Simulation summary

crystal	symmetry	system	functional	remark	result	experiment
Mg2GeO4	Fd-3m	platinum replacing germanium (Pt_Ge), 1 in 8	DFT-r2SCAN	-	computed width of the largest electronic gap close to E_F 1.556 eV; computed HOMO-LUMO gap 0.000 eV	Mg2GeO4 (spinel, Fd-3m): optical gap 5.1 eV (film, spectroscopic ellipsometry)
Bi4Ge3O12	I-43d	selenium replacing bismuth (Se_Bi), 1 in 8	DFT-HSE06	-	computed width of the largest electronic gap close to E_F 4.321 eV; computed HOMO-LUMO gap 0.000 eV	undoped Bi4Ge3O12 (eulytite, I-43d): band gap 4.1 eV (298 K, approximate)
La2FeAlO6	I4/m	-	DFT-HSE06	not the ground state	computed width of the largest electronic gap close to E_F 3.589 eV; computed HOMO-LUMO gap 3.589 eV; largest on-site spin moment 4.152 μ_B	-
Li2CO3	P63/mcm	Mg substituting for Li, 1 in 12	r²SCAN+D3(BJ)	-	computed width of the largest electronic gap close to E_F 4.318 eV; computed HOMO-LUMO gap 0.000 eV	undoped Li2CO3 (C2/c): optical gap 7.5 eV (roughly, between 7.1 and 7.6 eV by the onset's assumed shape, at 295 K, by reflection electron energy loss spectroscopy)
BaBS3	P1	strontium replacing barium (Sr_Ba) (10-fold site), 1 in 6	RS-DDH	-	computed width of the largest electronic gap close to E_F 3.260 eV; computed HOMO-LUMO gap 3.260 eV	-
In3GaP4	I-42m	neutral copper interstitial (Cu_i), 32-atom cell	DFT-r2SCAN	-	computed width of the largest electronic gap close to E_F 1.079 eV; computed HOMO-LUMO gap 0.000 eV	In0.75Ga0.25P (P63mc): band gap 1.6 eV (nanostructure, 10 K, photoluminescence assigned to band-to-band emission)
Sc5AlN6	Pmmm	neutral scandium vacancy (V_Sc) (site 3 of 3), 48-atom cell	HSE12s	doubtful: the moment doesn't fit the electron count, so bands are partly filled on this k-mesh	computed width of the largest electronic gap close to E_F 1.306 eV; computed HOMO-LUMO gap 0.000 eV; total spin magnetic moment of the cell 0.750 μ_B; largest on-site spin moment 0.379 μ_B	-
GaAlCl4	P21/c	sulfur replacing chlorine (S_Cl) (site 2 of 4), 1 in 16	DFT-HSE06	-	computed width of the largest electronic gap close to E_F 2.553 eV; computed HOMO-LUMO gap 1.538 eV; total spin magnetic moment of the cell 1 μ_B	-
Mn2Cl2BrI	Cm	-	DD-RSH-CAM	-	computed width of the largest electronic gap close to E_F 4.410 eV; computed HOMO-LUMO gap 4.410 eV; largest on-site spin moment 4.716 μ_B	-
SnB2O3F2	P31m	germanium replacing tin (Ge_Sn), 1 in 8	HISS	-	computed width of the largest electronic gap close to E_F 6.330 eV; computed HOMO-LUMO gap 6.330 eV	undoped SnB2O3F2 (P31m): band gap 5.1 eV (powder, UV-vis reflectance)
HfVBr6	P-31m	-	HSE06+D3(BJ)	-	computed width of the largest electronic gap close to E_F 2.276 eV; computed HOMO-LUMO gap 2.276 eV; largest on-site spin moment 2.590 μ_B	-
reidite (ZrSiO4)	-	copper replacing zirconium (Cu_Zr), 1 in 8	HSE12s	doubtful: the cell isn't fully relaxed	computed width of the largest electronic gap close to E_F 3.361 eV; computed HOMO-LUMO gap 0.872 eV; total spin magnetic moment of the cell 3 μ_B; largest on-site spin moment 1.206 μ_B	undoped ZrSiO4 (phase not stated): band gap 6.5 eV (approximate)
LaAgSeTe	R-3m	-	DFT-HSE06	-	computed width of the largest electronic gap close to E_F 2.198 eV; computed HOMO-LUMO gap 2.198 eV	-
Cd2HgZn3S6	P3m1	-	RS-DDH	-	computed width of the largest electronic gap close to E_F 2.036 eV; computed HOMO-LUMO gap 2.036 eV	-
Zn3S2Se	Pm	-	HISS	-	computed width of the largest electronic gap close to E_F 3.348 eV; computed HOMO-LUMO gap 3.348 eV	-
Cd4Zn4Se7Te	Pm	neutral tellurium-on-cadmium antisite defect (Te_Cd) (site 2 of 4), 32-atom cell	r²SCAN+D3(BJ)-ATM	-	computed width of the largest electronic gap close to E_F 0.469 eV; computed HOMO-LUMO gap 0.469 eV	-
Ga8P7As	Fmm2	-	DFT-HSE06	-	computed width of the largest electronic gap close to E_F 2.174 eV; computed HOMO-LUMO gap 2.174 eV	-
Ag2PtF6	R-3	zinc replacing silver (Zn_Ag), 1 in 8	mBJ	-	computed width of the largest electronic gap close to E_F 1.346 eV; computed HOMO-LUMO gap 0.000 eV	-
SnGeSi2O8	P-4	neutral tin-on-silicon antisite defect (Sn_Si), 24-atom cell	HISS	-	computed width of the largest electronic gap close to E_F 6.215 eV; computed HOMO-LUMO gap 6.215 eV	-
TiAl2Cl8	C2/c	neutral aluminum-on-titanium antisite defect (Al_Ti), 44-atom cell	HSE06+D3(BJ)	-	computed width of the largest electronic gap close to E_F 2.827 eV; computed HOMO-LUMO gap 1.633 eV; total spin magnetic moment of the cell 7 μ_B; largest on-site spin moment 1.646 μ_B	-
cubic CaSiO3 perovskite	-	beryllium replacing silicon (Be_Si), 1 in 7	DFT-HSE06	doubtful: the moment doesn't fit the electron count, so bands are partly filled on this k-mesh	computed width of the largest electronic gap close to E_F 6.119 eV; computed HOMO-LUMO gap 0.000 eV; total spin magnetic moment of the cell 1.001 μ_B; largest on-site spin moment 0.100 μ_B	-
Ag3AsS4	Pmn21	-	evGW0@r²SCAN	-	computed width of the largest electronic gap close to E_F 1.395 eV; computed HOMO-LUMO gap 1.395 eV	-
Nb2Tl5S4Br9	Immm	iodine replacing bromine (I_Br) (site 1 of 3), 5.56% I	DD-RSH-CAM+SOC	doubtful: the k-mesh, or the interpolation on it, may be too coarse	computed width of the largest electronic gap close to E_F 3.523 eV; computed HOMO-LUMO gap 3.523 eV	-
B20 RuGe	P213	Be substituting for Ru, 25% Be	HISS+SOC	-	computed width of the largest electronic gap close to E_F 0.529 eV; computed HOMO-LUMO gap 0.529 eV	undoped RuGe (B20 cubic, P213): band gap 0.15 eV (ceramic, electrical resistivity)